Calculated properties

Crystal & Symmetry & Theory & Remark & Result & lab value \\
\hline
CuCdFe$_{4}$O$_{8}$ (copper cadmium iron oxide) & No. 8 & DFT-r2SCAN & - & energy of formation -1.42 eV per atom & - \\
Li2PrSb2 & P4/nmm & r2SCAN+rVV10 & - & volume 23.3 Å³ per atom & - \\
Mg$_{2}$CrO$_{4}$ (magnesium chromium oxide) & No. 227 & r2SCAN+U & - & largest atomic moment 1.56 μB; magnetisation 0.00 T; lead of parallel spins over the best other order -1 meV per magnetic atom & - \\
NSCl$_{3}$ & No. 11 & rev-vdW-DF2 & - & net moment 0.00 μB per atom & - \\
Ba$_{2}$NiTaO$_{6}$ (barium nickel tantalum oxide) & No. 160 & DFT-r2SCAN & the magnetic order is undecided & net moment 0.10 μB per atom & - \\
HfTi$_{2}$B$_{6}$ (hafnium titanium boride) & No. 191 & PBEsol, Reuss's bound at 300 K & - & Reuss bulk modulus at 300 K by PBEsol 252 GPa & - \\
Li$_{2}$SrSnS$_{4}$ (lithium strontium tin sulfide) & No. 121 & the RPA on the volume (on PBEsol's orbitals) & - & volume by the RPA 21.90 Å³ per atom & volume 21.94 Å³/atom (296 K, diffraction) \\
IF & No. 15 & DFT-r2SCAN & - & density 4.21 g/cm³; energy above competing phases 287 meV/atom; cohesive energy 1.79 eV/atom & - \\
TlSb$_{4}$F$_{13}$ & No. 82 & DFT-r2SCAN & - & energy of formation -2.45 eV per atom & - \\
double perovskite Bi$_{2}$FeCrO$_{6}$ & - & r2SCAN+U & - & lead of parallel spins with both orders on one structure -33.1 meV per magnetic atom; change of the lead of parallel spins for each 1% more volume 1.41 meV per magnetic atom; excess volume of parallel spins over the opposed order 0.30 %; size of the moments with parallel spins over that in the opposed order 1.02; size of the change in the lead of parallel spins for 1% more volume 1.41 meV per magnetic atom; size of the change of volume that would bring the two orders level 20.8 % & - \\
Mo$_{2}$SeI$_{2}$ & No. 1 & DFT-HSE06 & - & calculated band gap 1.90 eV & - \\
Cs$_{2}$Au$_{2}$Se$_{3}$ (cesium gold selenide) & No. 15 & DFT-HSE06 & - & calculated band gap 2.13 eV & - \\